Calculated properties

GGA-PBE run on tetragonal InSc2Y2N5 (I4mm, no. 107), (110) facet, t_film = 7.0 Å finished: VBM depth below vacuum = 3.2 eV
HSE06@PBE run on rhombohedral YSbI6 (R3, no. 146) finished: computed minimum direct band gap = 3.422 eV
GGA-PBE run on rhombohedral TaZrC2 (R-3m, no. 166), (10-10) facet, t_film = 5.6 Å finished: avg. NN distance r_NN = 2.083 Å, slab thickness between the outermost nuclei = 4.465 Å, minimum interatomic distance = 1.993 Å
GLLB-SC run on orthorhombic Si3GeSn2 (Imm2, no. 44), (100) facet, H-terminated 6.2 Å slab finished: computed E_g = 1.7 eV
GGA-PBE run on trigonal ordered In0.5Ga0.5As0.5P0.5 (P3m1, no. 156) (remark: doubtful: the gap is so narrow that the bands may be crossed or inverted) finished: computed E_g = 0.1 eV
PET-OMAD-S+D3(BJ) (machine-learned potential) run on monoclinic ordered W0.5Mo0.5S2 (Cm, no. 8), freestanding sheet, N = 2 layers finished: cleavage energy = 0.9 J/m²
GGA-PBEsol run on orthorhombic silver copper sulfide (AgCuS) (Pnma, no. 62), Mn incorporated on the Cu sublattice (MnCu), dopant: Mn, 25% (remark: doubtful: the moment doesn't fit the electron count, so bands are partly filled on this k-mesh) finished: net spin magnetisation per cell = 3.897 Bohr magnetons, largest atomic spin magnetic moment = 3.697 Bohr magnetons
r²SCAN run on A15 niobium-germanium, W incorporated on the Nb sublattice (WNb), sublattice concentration 1/24 (remark: doubtful) finished: DOS within ~0.4 eV of E_F = 0.896 states/eV per atom
PET-OMat-S (machine-learned potential) run on tetragonal CoCuBaAs2 (I-4m2, no. 119) finished: volume = 21 Å^3/atom
GGA-PBE run on W2MoSi6 (Fmmm), (010) surface, 11.8 Å film finished: DOS within ~0.2 eV of E_F = 0.468 states/eV per atom
HSE06@PBE run on lead(II) selenide (PbSe), (001)-oriented film, thickness ~9 Å, Sn replacing the outermost Pb atoms finished: electron affinity (EA) = 3.8 eV
HSE06@PBE run on Cd4Te3S (P-43m) finished: computed E_g = 1.4 eV
r²SCAN run on aluminum arsenide (AlAs), (110) facet, t_film = 18.1 Å finished: avg. NN distance r_NN = 2.446 Å, slab thickness between the outermost nuclei = 16.50 Å, minimum interatomic distance = 2.418 Å
PET-OMAD-S (machine-learned potential) run on indium(III) antimonide (InSb), (110) facet, t_film = 6.9 Å finished: surface formation energy = 0.4 J/m²
GGA-PBE run on Al4As3P (P-43m) finished: static dielectric constant = 11
revPBE+D3(BJ) run on 2H-tin(IV) sulfide, freestanding sheet, N = 2 layers (remark: doubtful: differences from other cells or methods may come from unequal k-meshes, smearings or other settings) finished: electron effective mass = 0.40 mₑ
SevenNet-l3i5 (machine-learned potential) run on monoclinic Hf5N5O2 (C2/m, no. 12), neutral Hf vacancy (VHf) (next to 5 N and 1 O), pure-element reservoirs, 36-atom supercell finished: E_f = 4.9 eV
rev-vdW-DF2 run on tetragonal ferrous sulfide (FeS) (P4/nmm, no. 129), freestanding sheet, 1 ML finished: E_form = -0.5 eV atom⁻¹
r²SCAN run on C40 niobium disilicide (P6_222, no. 180), (0001) facet, t_film = 4.4 Å (remark: doubtful: it includes the strain energy of another functional's geometry) finished: surface formation energy = 2.3 J/m²
r²SCAN run on wurtzite Si0.5Ge0.5 (P6_3mc, no. 186), (11-20) facet, H-terminated 9.9 Å slab finished: surface energy referenced to the bulk and molecular H2 = 0.245 J/m²
GGA-PBEsol run on trigonal Sn4Cu3Au (P-3m1, no. 164), (10-10) facet, t_film = 3.6 Å finished: avg. NN distance r_NN = 2.567 Å, slab thickness between the outermost nuclei = 2.104 Å, minimum interatomic distance = 2.512 Å
HSE run on NaBiS2 (R-3m), (11-20) surface, 8.1 Å film finished: computed E_g = 2.5 eV [observed: NaBiS2 (alloy, Fm-3m): band gap 1.4 eV (nanostructure, optical absorption)]
MS2 run on monoclinic PbBiBa2O6 (C2/m, no. 12) (remark: doubtful: it includes the strain energy of another functional's geometry) finished: energy of mixing ΔE_mix (reference states: BaBiO3 and BaPbO3, both in space group C2/m) = -10.87 meV per atom
GGA-PBE run on monoclinic Ti2FeS2Se2 (C2/m, no. 12), (110) facet, t_film = 9.7 Å (remark: doubtful) finished: density of states at the Fermi level = 0.822 states/eV per atom
GGA-PBEsol run on AlGaN2 (P3m1), (11-20) surface, 9.4 Å film finished: VBM depth below vacuum = 5.9 eV
GGA-PBE run on Pb3SiC2, F incorporated on the C sublattice (FC) (4-fold site) in a sheet, sublattice concentration 1/8 (remark: doubtful) finished: E_vac − E_F = 4.4 eV
PET-OMat-S (machine-learned potential) run on La2CoNi7Zn2 (P-6m2) finished: Voigt–Reuss–Hill shear modulus = 53.06 GPa, aggregate Young's modulus Y (VRH) = 139.0 GPa, stiffness matrix element C11 = 180.2 GPa, stiffness matrix element C12 = 90.50 GPa, stiffness matrix element C13 = 79.76 GPa, stiffness matrix element C33 = 239.2 GPa
GGA-PBEsol run on dhcp aluminum (P6_3/mmc, no. 194), (0001) facet, t_film = 16.5 Å finished: DOS within ~0.2 eV of E_F = 0.423 states/eV per atom
GGA-PBE run on Cu (Fm-3m), (311) surface, 12.8 Å film (remark: doubtful: it includes the strain energy of another functional's geometry) finished: surface formation energy = 1.9 J/m² [observed: Cu (Fm-3m): mean surface energy 1.75 J/m² (in ultra high vacuum or helium)]
LDA run on HgZnS2 (P3m1), (11-20) surface, 7.9 Å film finished: electron affinity (EA) = 4.2 eV
r²SCAN run on ordered GaSe0.75S0.25, neutral Se-on-Ga antisite (SeGa) (site 4 of 4) in a sheet, calculated in a cell of 32 atoms (remark: doubtful) finished: electron affinity (EA) = 5.3 eV
GGA-PBE run on β-manganese monoboride finished: DOS within ~0.2 eV of E_F = 0.496 states/eV per atom, spin polarisation of the electronic states near the Fermi level = 27.66 %, largest atomic spin magnetic moment = 1.938 Bohr magnetons